GeS (space group P3m1) by rVV10 => calculated energy band gap 0.29 eV; vs measured: GeS (Pnma): band gap 1.59 eV (single crystal, room-temperature absorption)
ordered HfSe₁.₅Te₀.₅ (space group P3m1), -2.25% uniaxial strain along [1-100] by HSE06+D3(BJ) => volume per atom 24.4 Å³/atom